Au2CuSn4 [R-3m] by DFT-PBEsol (remark: without LO-TO splitting) => highest optical phonon frequency at Γ 202 1/cm
β-MoB, ε_biax = +1% in the (100) plane by DFT-PBEsol => electronic density of states near the Fermi level (within about 0.2 eV) 0.458 states/eV per atom, Fermi velocity averaged over the Fermi surface 5.722 10⁵ m/s, energy relative to the unstrained structure 3.858 meV atom⁻¹, mean in-plane stress σ_∥ (positive = tensile) 6.006 GPa
Ti2Fe2Co2AlGa [P-4m2] by TPSS (remark: doubtful: it includes the strain energy of another functional's geometry) => formation energy from the elements -0.57 eV atom⁻¹
AlB₄Sb₃As₂ [R3m] by DFT (LDA) => computed band-gap energy 0.00 eV
Mg₂CuScS₄ [Amm2] by DFT-HSE06 => energy relative to the I4̄2m ordering 55.38 meV atom⁻¹
Hf₂PdO [Cmcm] by BEEF-vdW => electronic density of states near the Fermi level (within about 0.2 eV) 0.348 states/eV per atom
SrCF [C2/m] by DFT-HSE06 => a-axis lattice constant 7.225 Å, b 4.111 Å, lattice parameter c 7.248 Å, theoretical density 3.676 g/cm^3, average nearest-neighbor distance 2.086 Å, β (conventional cell) 95.40 °
Zr₄Ta₄SiGe₃ [Pm] by r²SCAN+SOC => computed band-gap energy 0.00 eV
Bi₃S₄ [C2/m] by vdW-DF-cx => V/N 25.5 Å3/atom
La₃Pt₂AuIn₃ [P6̄2m] by SevenNet-l3i5 (machine-learned potential) => formation energy from the elements -0.94 eV atom⁻¹
C₁₂Cl₈N₄Se₂ [C2/m] by r²SCANh (remark: doubtful: a missing or small moment may come from starting with too little spin, or none) => computed direct gap E_g,dir 0.585 eV
Co₂NiCu [P4mm] by DFT-PBEsol => atomic orbital magnetic moment (most magnetic element) 0.069 μB, G_VRH 94.04 GPa, Hill-averaged Young's modulus 246.3 GPa, elastic modulus C11 374.0 GPa, elastic modulus C12 84.69 GPa, elastic modulus C13 186.2 GPa
Pb2CdSnSe2S2 [Pm], -0.8% biaxial strain in the (100) plane by MACE-MPA-0 (machine-learned potential) => energy relative to the unstrained structure 0.689 meV atom⁻¹, mean in-plane stress σ_∥ (positive = tensile) -0.528 GPa
C₂I₄O₂Pt₂ [C2/c], ε_biax = -1.6% in the (010) plane by r²SCAN+D3(BJ) => a-axis lattice constant 10.49 Å, b 9.145 Å, lattice parameter c 12.82 Å, theoretical density 5.550 g/cm^3, average nearest-neighbor distance 1.879 Å, smallest first-neighbour distance of oxygen 1.137 Å
Ba2Fe3O5 [Immm] by DFT-r2SCAN => V/N 14.2 Å3/atom
As [Pm-3m] by WC => V/N 19.7 Å3/atom [measured: As (R-3m): volume 21.52 Å³/atom (299 K, diffraction)]